* Th2N2Se [P-3m1]: r²SCAN total magnetic moment per atom 0.00 μB/atom
* Ti2Ni4P3 [Pm]: r²SCAN+rVV10 ΔHf -0.95 eV atom⁻¹
* Mn2Ti3N5 [I4/mmm]: r²SCAN ΔHf -1.39 eV atom⁻¹
* (01-12) Cr3NiSi4 surface [R3]: r²SCAN specific surface energy 1.75 J m⁻²
* Ag12Sn19 [P2_1/m], spin polarization neglected: r²SCAN volume 28.0 A^3/atom
* Sr2Pb2HoCu3O8 [P4/mmm]: a test of r²SCAN's magnetic order (no splitting calculated) HSE06 mean altermagnetic band splitting 0.000 eV
* FeCoGe2 [P2_1]: r²SCAN largest local moment 1.95 μB, saturation magnetic polarisation Js 0.00 T, abs((N_↑ − N_↓)/(N_↑ + N_↓)) at EF 0.00 %, energy of the lowest non-ferromagnetic order relative to the ferromagnetic state -27 meV per magnetic atom
* Ge5Te3 [P2_1/m]: r²SCAN+rVV10 total magnetic moment per atom 0.00 μB/atom
* Ag2HfO3 [P31m]: r²SCAN volume 15.2 A^3/atom
* Cr2SiOSe4 [C2/m]: r²SCAN+rVV10 (remark: the magnetic order is undecided) total magnetic moment per atom 0.75 μB/atom
* Ni3As2 (trinickel diarsenide) [Imm2]: r²SCAN+rVV10 ΔHf -0.20 eV atom⁻¹
* Li3MnAl2NbO7 [R3m]: r²SCAN+U total magnetic moment per atom 0.00 μB/atom
* Cu2Zr2O5 [P-1]: r²SCAN ΔHf -2.52 eV atom⁻¹
* Fe2Ru3Al [P4/mmm]: r²SCAN modulus of elasticity in shear 126 GPa, E 321 GPa
* CaNiAu5As3 [Pmn21]: r²SCAN ρ_calc 11.58 g/cm^3, decomposition energy (negative if stable) 65 meV per atom, cohesion energy 3.56 eV atom⁻¹, DOS(EF) 0.31 per eV per atom
* La3Nb2Ge2 [P4/nmm]: r²SCAN ΔHf -0.56 eV atom⁻¹
* simple cubic tin, spin polarization neglected: r²SCAN calculated band gap 0.00 eV; vs measured: Sn (α, Fd-3m): band gap = 0.0 eV (300 K)
* Ba2ReCO3 [Immm]: r²SCAN total magnetic moment per atom 0.00 μB/atom
* Heusler Co2ZrSn: r²SCAN volume 15.3 A^3/atom; vs measured: volume = 15.13 Å³/atom (diffraction)
* SrI2 [Pnma]: the RPA on a second structure type (on r²SCAN's orbitals) ΔE_RPA (rutile − this phase) 34 meV per atom, magnitude of the RPA total-energy difference relative to the rutile phase 34 meV per atom
* TeO2 (tellurium dioxide) [I-42d], (1 1 0) slab: r²SCAN+D4 (remark: perhaps lowered by a distortion) specific surface energy 0.46 J m⁻²
* Pd3Ge2O5 [C2/m]: r²SCAN (remark: the magnetic order is undecided) total magnetic moment per atom 0.07 μB/atom
* MnTi3N3 [P4/nmm]: r²SCAN ρ_calc 5.68 g/cm^3, decomposition energy (negative if stable) 34 meV per atom, cohesion energy 6.15 eV atom⁻¹, DOS(EF) 0.44 per eV per atom
* HgGeMoBr6 [P-1]: r²SCAN+rVV10 ΔHf -0.61 eV atom⁻¹